Formula & Space group & Case & measured & Functional & Result \\
\hline
Ni2CoF6 & P42/mnm & - & - & r2SCAN+U & D$_{calc}$ 4.72 g cm⁻³; E$_{hull}$ (compound itself excluded from the hull) 0 meV/atom \\
Li$_{2}$FeO$_{3}$ & Fdd2, orthorhombic & - & - & r2SCAN meta-GGA & largest atomic magnetic moment 3.71 μ_B; saturation magnetization 0.23 T; E(lowest non-FM order) − E(FM) -71 meV per magnetic atom \\
MgIrF7 & Imma & - & - & r2SCAN meta-GGA & D$_{calc}$ 4.32 g cm⁻³; E$_{hull}$ (compound itself excluded from the hull) 9 meV/atom; E$_{coh}$ 4.04 eV per atom \\
HgTi$_{4}$TaF$_{4}$ & R3m, rhombohedral & compare: mixture & - & RPBE & bandgap computed using the RPBE functional 0.00 eV \\
KAgSe & P4/nmm, tetragonal & - & - & HSE06 hybrid DFT & net magnetic moment μ 0.00 μB per atom \\
SrBiO3 & P21/c & - & - & HSE06 hybrid DFT & net magnetic moment μ 0.00 μB per atom \\
Ba$_{3}$P$_{2}$Se$_{8}$ & C2/c, monoclinic & - & - & r2SCAN+rVV10 & E$_{form}$ -1.30 eV per atom \\
Cu$_{3}$FeS$_{4}$ & I$\bar{4}$2m, tetragonal & - & - & r2SCAN meta-GGA & net magnetic moment μ 0.38 μB per atom \\
Be$_{8}$SiAs$_{4}$ & I4/m, tetragonal & - & - & r2SCAN meta-GGA & volume per atom 14.4 Å^3/atom \\
LaYO2I2 & Pmma & - & - & HSE06+D3 & E$_{form}$ -2.99 eV per atom \\
La$_{5}$OsS$_{3}$Cl & Cm, monoclinic & without spin polarization & - & r2SCAN meta-GGA & rigidity modulus 30 GPa; tensile modulus 77 GPa \\
NaSrSb & P$\bar{6}$2m, hexagonal & - & - & DFT (PBE) & D$_{calc}$ 3.98 g cm⁻³; E$_{hull}$ (compound itself excluded from the hull) -77 meV/atom; E$_{coh}$ 2.64 eV per atom \\
Cs2AgGaF6 & Fm-3m & - & - & r2SCAN meta-GGA & E$_{form}$ -2.70 eV per atom \\
pyrochroite Mn(OH)$_{2}$ & - & - & volume 8.20 Å³/atom (300 K, diffraction) & r2SCAN+U+rVV10 & volume per atom 8.7 Å^3/atom \\
Rb$_{3}$Sb$_{7}$ & R3m, rhombohedral & - & - & HSE06 hybrid DFT & calculated lowest direct bandgap 1.11 eV \\
Sc2SnF8 & Immm & - & - & r2SCAN+rVV10 & volume per atom 15.3 Å^3/atom \\